DFT results

formula	symmetry	method	remark	result	expt.
RbK2Ag3As2	R-3m	HSE	-	computed minimum direct energy gap 1.62 eV	-
neodymium hafnium oxide pyrochlore	-	HSE	4f levels left out	computed minimum direct energy gap 5.51 eV	band gap 5.0 eV (single crystal, ultraviolet absorption)
Sb8Se3S9	P-1	HSE06+D3	-	computed minimum direct energy gap 1.63 eV; ρ_calc 5.28 g/cm³; decomposition energy ΔEd (compound minus competing phases) 3 meV per atom	-
BaAgTeF	P4/nmm	HSE	-	computed minimum direct energy gap 2.52 eV	-
YBi2O4Br	P4/mmm	HSE	-	computed minimum direct energy gap 2.82 eV	-
SrMgCr(PO4)2	P-1	HSE	-	computed minimum direct energy gap 4.32 eV	-
K3SbS3	P213	HSE	-	computed minimum direct energy gap 3.65 eV; computed band gap including spin-orbit coupling 3.51 eV	-
Li2BiNi3O8	P4332	r2SCAN+U	-	computed minimum direct energy gap 0.41 eV	-